With SevenNet-0+D3(BJ) (machine-learned potential), we obtain for TiZrSr2O6 [Amm2] a bulk modulus of 131 GPa.

Calculations on In5Sb4Bi [Cm] with PET-OMat-S (machine-learned potential) yield a bulk modulus of 33 GPa.

Calculations on SnLi8O6 [P63cm] with LDA yield a bulk modulus of 82 GPa.

Calculations on Zr2N2O [I4/mmm] with GGA-PBE yield a bulk modulus of 149 GPa.

Calculations on GaInPSb [R3m] (P = 3 GPa) with GGA-PBEsol yield a bulk modulus of 72 GPa.

With GGA-PBEsol, we obtain for ScMgSe2I [P2/m] (same cell size and shape as MgAlSe2I) a bulk modulus of 30 GPa.

Calculations on Y3GaN4 [P-43m] with r²SCAN yield a bulk modulus of 126 GPa.

With MACE-MPA-0 (machine-learned potential), we obtain for VN [Fm-3m] a bulk modulus of 290 GPa. In experiments on VN (B1, Fm-3m), the bulk modulus is 268 GPa (film on MgO substrate).

With GGA-PBEsol, we obtain for AlGaAs2 [P3m1] a bulk modulus of 71 GPa.

With SevenNet-l3i5 (machine-learned potential), we obtain for YBiO2Te [I4mm] a bulk modulus of 64 GPa.

With r²SCAN, we obtain for Na2TaNbO6 [R3] a bulk modulus of 131 GPa.

With LDA, we obtain for Fe3Ge2 [P-6m2] a bulk modulus of 176 GPa.

With MACE-MPA-0 (machine-learned potential), we obtain for ScHf2Nb [Pmm2] a bulk modulus of 112 GPa.

Calculations on AlCoBi2O6 [R3] with MACE-MPA-0 (machine-learned potential) yield a bulk modulus of 92 GPa.

Calculations on MnCdSSe [Cm] with PET-OMat-S (machine-learned potential) (remark: doubtful) yield a bulk modulus of 50 GPa.

With MACE-MPA-0 (machine-learned potential), we obtain for BiAl3O6 [R3] a bulk modulus of 171 GPa.

With PET-OMAD-S+D3(BJ) (machine-learned potential), we obtain for Sb2Te2ClI [P3m1] a bulk modulus of 32 GPa.

Calculations on Bi2LiRbO6 [R3] with MACE-MPA-0 (machine-learned potential) yield a bulk modulus of 58 GPa.

With GGA-PBEsol, we obtain for S [Pm-3m] a bulk modulus of 99 GPa. Measurements on S (orthorhombic, Fddd) find a bulk modulus of 7.7 GPa.

With MACE-MPA-0 (machine-learned potential), we obtain for Mg2HgS3 [P3m1] a bulk modulus of 54 GPa.

With GGA-PBEsol, we obtain for OsO3 [Pm-3m] a bulk modulus of 250 GPa.

Calculations on zinc blende ZnSe with LDA yield a bulk modulus of 72 GPa. Experiment gives it a bulk modulus of 64.9 GPa (polycrystal, ultrasonic pulse-echo overlap).

Calculations on PdVPt2Ge2Si2 [Pm] with MACE-MPA-0 (machine-learned potential) yield a bulk modulus of 150 GPa.

Calculations on Mn4Mg2S5Se [P3m1] with MACE-MPA-0 (machine-learned potential) yield a bulk modulus of 47 GPa.